Computed values

[PBE] L12 ScGa₃, -2.25% biaxial strain in the (111) plane (remark: without LO-TO splitting): highest phonon wavenumber at q = 0 (without LO–TO splitting) = 259 cm⁻¹
[revPBE] L12 ZrIr3 [Pm-3m] (remark: without LO-TO splitting): highest phonon wavenumber at q = 0 (without LO–TO splitting) = 202 cm⁻¹
[PBEsol] tetragonal Nb₂Si₂CN [P4mm, #99] (remark: without LO-TO splitting): highest phonon wavenumber at q = 0 (without LO–TO splitting) = 638 cm⁻¹
[PET-OMat-S (machine-learned potential)] trigonal NiCuGa [P3m1, #156] (remark: without LO-TO splitting): highest phonon wavenumber at q = 0 (without LO–TO splitting) = 247 cm⁻¹
[PBEsol] tetragonal K₂MgF₄ [I4/mmm, #139] (remark: without LO-TO splitting): highest phonon wavenumber at q = 0 (without LO–TO splitting) = 488 cm⁻¹
[r2SCAN] L10 TiAl, +3% biaxial strain in the (001) plane (remark: without LO-TO splitting): highest phonon wavenumber at q = 0 (without LO–TO splitting) = 313 cm⁻¹
[PBEsol] wurtzite SiC, -1.5% biaxial strain in the (0001) plane (remark: without LO-TO splitting): highest phonon wavenumber at q = 0 (without LO–TO splitting) = 843 cm⁻¹ [experimental value: unstrained SiC (3C (zinc blende), F-43m): highest zone-centre phonon = 797.5 cm⁻¹ (292 K, FTIR reflectance)]
[PBEsol] trigonal CaMg₂Bi₂ [P-3m1, #164] (remark: without LO-TO splitting): highest phonon wavenumber at q = 0 (without LO–TO splitting) = 233 cm⁻¹